DFT results

When Hf4SnS4Se6 (P3m1) (+2% uniaxial deformation along [1-100]) is calculated with HSE06, the theoretical electronic band gap is 1.00 eV.

When Ir2Ga5 (C2/c) (-3% uniaxial deformation along [010]) is calculated with HSE03, the theoretical electronic band gap is 0.00 eV.

We ran TASK on C6H8N10O10 (P-1) (under biaxial strain of -0.8% in the (010) plane) and found that its theoretical electronic band gap is 2.99 eV.

We ran LDA (VWN) on K2ScRuO6 (Fm-3m) and found that its theoretical electronic band gap is 0.00 eV.

In the lab, In0.4Ga0.6As (alloy, F-43m) shows a band gap of 0.9 eV (polycrystal, direct, n-type, extrapolated to 0 K, optical absorption). When ordered In0.4Ga0.6As (Imm2) (under biaxial strain of +1% in the (001) plane) is calculated with GW (G₀W₀@HSE06), the theoretical electronic band gap is 0.91 eV.

As measured, unstrained BaTiO3 (Pm-3m) has a band gap of 3.41 eV (thermal gap from high-temperature equilibrium conductivity (above 600 C), conductivity minimum vs PO2). We ran PBEsol0 on cubic perovskite BaTiO3 (shear strain of +1.5% between the [001] and [110] directions) and found that its theoretical electronic band gap is 3.78 eV.

We ran r2SCAN on Ba4Pd4Li3CdZn4 (R3m) and found that its theoretical electronic band gap is 0.00 eV.

When TaNbO5 (Cm) is calculated with HSE06, the theoretical electronic band gap is 4.39 eV.

We ran HISS+SOC on Y2OsPt3Si4 (P-4m2) (+2.4% biaxial strain in the (001) plane, other dimensions held) and found that its theoretical electronic band gap is 0.00 eV.

When SrNiPdAlSi (Pma2) (lattice fixed to that of SrNiPdGaSi) is calculated with HSE06, the theoretical electronic band gap is 0.00 eV.

Measurements on unstrained PtSi (phase not stated) find a band gap of 0 eV (metallic, no gap). We ran PBEsol on PtSi (P6_3/mmc) (lattice fixed to that of PtGe) and found that its theoretical electronic band gap is 0.00 eV.

We ran mTASK on C3H7NO2 (P-1) (1 GPa) and found that its theoretical electronic band gap is 7.97 eV.

When RbSc5Te8 (C2/m) (+2% [100] uniaxial strain, lateral dimensions fixed) is calculated with HSE06, the theoretical electronic band gap is 1.14 eV.

In experiments on Li3VO4 (Pmn21), the optical gap is 3.87 eV (single crystal, UV-visible transmission edge). We ran DD-r²SCANH on Li3VO4 (I-42m) and found that its theoretical electronic band gap is 7.31 eV.

When Cd2SnGeP2Sb2 (C2) is calculated with HSE06, the theoretical electronic band gap is 0.40 eV.

We ran HSE06 on Sn2H2Cl4 (P2_1/c) (0.5 GPa) and found that its theoretical electronic band gap is 4.34 eV.

When Na2PbSiSe4 (I-42m) is calculated with HSE12s, the theoretical electronic band gap is 2.65 eV.

We ran r2SCAN on AgCuAlInSe4 (I-4) and found that its theoretical electronic band gap is 0.39 eV.

When CaRuPb2O6 (R3) (R3 chemical order, 43% hetero-pairs) is calculated with PBEsol+DMFT, the theoretical electronic band gap is 0.00 eV.

When Ba2ScAl3O8 (P3) is calculated with HISS, the theoretical electronic band gap is 6.08 eV.

When Mg2MoInO6 (R3) (under biaxial strain of -1% in the (0001) plane) is calculated with MS1, the theoretical electronic band gap is 0.00 eV.

When PbSnZnSe3 (I4mm) (2 GPa) is calculated with HSE06, the theoretical electronic band gap is 0.00 eV.

We ran PBEsol on CuCoSnSe4 (Imma) and found that its theoretical electronic band gap is 0.00 eV.

In experiments on unstrained CdS (P63mc), the band gap is 2.42 eV (bulk). We ran HSE06 on CdS (I-4m2) (lattice fixed to that of MnS) and found that its theoretical electronic band gap is 2.41 eV.

We ran HSE06+D3 on ScI3 (Cmcm) and found that its theoretical electronic band gap is 2.62 eV.

We ran vdW-DF-cx on KLaSn2O6 (P4/mmm) (+1.2% uniaxial deformation along [100]) and found that its theoretical electronic band gap is 0.78 eV.

Experiment gives Mo0.5Ru0.5 (alloy) a band gap of 0 eV (a metal, no gap). We ran r2SCAN on MoRu (P-3m1) and found that its theoretical electronic band gap is 0.00 eV.

We ran rVV10 on COTe (R3m) and found that its theoretical electronic band gap is 2.42 eV.

We ran HISS on Hg3SnZnTe5 (R3m) and found that its theoretical electronic band gap is 0.00 eV.

We ran HSE06 on InAlSe2 (I-42d) (at 1 GPa) and found that its theoretical electronic band gap is 1.81 eV.

When PbPd6Bi (Cmmm) (P4/mmm atomic arrangement) is calculated with HSE06, the theoretical electronic band gap is 0.00 eV.

When Cd5NiO6 (P31m) is calculated with HSE06 (remark: doubtful: the run may have ended in a false, metastable or unconverged electronic or spin state), the theoretical electronic band gap is 0.00 eV.